Calculated properties

Task: estimate the HSE06 result for B2 RhZr.
Answer: mean atomic volume 17.5 A^3/atom
When it is measured, the volume is 17.24 Å³/atom (diffraction).